Computed values

Q: What does PBEsol give for Pt1 Si1 Ti1 (#62)?
A: The lattice constant a is 6.302 Å, the lattice constant b is 3.780 Å, the lattice constant c is 7.326 Å, the density is 10.32 g/cm³, the mean distance to the nearest neighbour is 2.463 Å and the shortest distance from Ti to its first shell of neighbours is 2.625 Å.
When it is measured, a = 6.336, b = 3.802, c = 7.337 Å (powder XRD, on the paper's own axes).

Task: estimate the rev-vdW-DF2 result for C5 Si3 Sn2 (#160).
Answer: lattice constant a 3.093 Å, lattice constant c 48.24 Å, density 4.757 g/cm³ and mean distance to the nearest neighbour 1.873 Å

Task: estimate the PBE result for HfAuGa (P-6m2).
Answer: lattice constant a 4.481 Å, lattice constant c 6.310 Å, density 13.48 g/cm³, mean distance to the nearest neighbour 2.724 Å, shortest distance from Ga to its first shell of neighbours 2.592 Å and longest distance from Ga to its first shell of neighbours 2.592 Å

Task: estimate the PBE+U result for Ca2 Cr1 O6 Sb1 (#11).
Answer: lattice constant a 5.449 Å, lattice constant b 7.836 Å, lattice constant c 5.607 Å and β of the conventional cell 90.00 °

Q: What does PBEsol give for brannerite-type MnV2O6 (C2/m) (-1% biaxial strain in the (010) plane)?
A: The lattice constant a is 9.174 Å, the lattice constant b is 3.519 Å, the lattice constant c is 6.493 Å, the density is 4.375 g/cm³, the mean distance to the nearest neighbour is 1.762 Å and the shortest distance from Mn to its first shell of neighbours is 1.962 Å.
Experiment gives MnV2O6 (C2/m) a = 9.301, b = 3.532, c = 6.752 Å (powder XRD, on the paper's own axes).

Q: What does PBE give for Ba4CaO5 (I4/mmm)?
A: The lattice constant a is 3.892 Å, the lattice constant c is 27.51 Å, the density is 5.336 g/cm³ and the mean distance to the nearest neighbour is 2.571 Å.

Task: estimate the PBEsol result for a sheet of GeBi2Se2Te2.
Answer: lattice constant a 4.135 Å, mean distance to the nearest neighbour 2.893 Å and height between the outermost atoms 10.80 Å

Task: estimate the PBE result for Cr2Fe2C (P4/mmm) (remark: doubtful).
Answer: lattice constant a 3.667 Å, lattice constant c 3.833 Å, density 7.334 g/cm³ and mean distance to the nearest neighbour 2.002 Å

Task: estimate the rev-vdW-DF2 result for Ta1 Te4 W1 (#187).
Answer: lattice constant a 3.605 Å, lattice constant c 13.96 Å, density 9.249 g/cm³, mean distance to the nearest neighbour 2.770 Å, shortest distance from Ta to its first shell of neighbours 2.792 Å and longest distance from Ta to its first shell of neighbours 2.792 Å

Q: What does PBE give for InAlO3 (C2/m)?
A: The lattice constant a is 13.03 Å, the lattice constant b is 3.196 Å, the lattice constant c is 5.978 Å, the density is 5.161 g/cm³, the mean distance to the nearest neighbour is 1.855 Å and the β of the conventional cell is 101.1 °.

Task: estimate the PBEsol result for Mg3 O4 Zn1 (#166) (at 3 GPa).
Answer: lattice constant a 2.974 Å, lattice constant c 29.05 Å, density 4.527 g/cm³, mean distance to the nearest neighbour 2.094 Å, shortest distance from Mg to its first shell of neighbours 2.082 Å and longest distance from Mg to its first shell of neighbours 2.099 Å

Task: estimate the PBEsol result for Cr1 Ge2 S3 (#71) (+1.2% uniaxial strain along [001]).
Answer: lattice constant a 3.647 Å, lattice constant b 5.225 Å, lattice constant c 11.20 Å, density 4.566 g/cm³, mean distance to the nearest neighbour 2.548 Å and shortest distance from Ge to its first shell of neighbours 2.607 Å

Q: What does PBE+D3(BJ) give for As2 S1 Te2 (#12) (+1.2% biaxial strain in the (100) plane)?
A: The lattice constant a is 13.27 Å, the lattice constant b is 3.913 Å, the lattice constant c is 9.752 Å, the density is 5.791 g/cm³, the mean distance to the nearest neighbour is 2.631 Å and the shortest distance from Te to its first shell of neighbours is 2.701 Å.

Task: estimate the PBEsol result for NiAs-type aluminum arsenide (at 4 GPa).
Answer: lattice constant a 3.685 Å, lattice constant c 5.899 Å, density 4.878 g/cm³, mean distance to the nearest neighbour 2.589 Å and mean distance from the Al site to its 6 nearest neighbours 2.589 Å
In the lab, AlAs (F-43m) at ambient pressure shows a density of 3.73 g/cm³ (300 K).

Q: What does PBEsol give for Hf1 N4 Ti2 Zr1 (#47) (-2.4% biaxial strain in the (100) plane)?
A: The lattice constant a is 3.154 Å, the lattice constant b is 4.278 Å, the lattice constant c is 6.067 Å, the density is 8.548 g/cm³, the mean distance to the nearest neighbour is 2.139 Å and the shortest distance from Hf to its first shell of neighbours is 2.139 Å.

Task: estimate the PBEsol result for Ge1 Ni2 Pt2 Si3 (#6) (-0.8% biaxial strain in the (001) plane).
Answer: lattice constant a 5.279 Å, lattice constant b 3.477 Å, lattice constant c 5.945 Å, density 10.11 g/cm³, mean distance to the nearest neighbour 2.342 Å and shortest distance from Ni to its first shell of neighbours 2.282 Å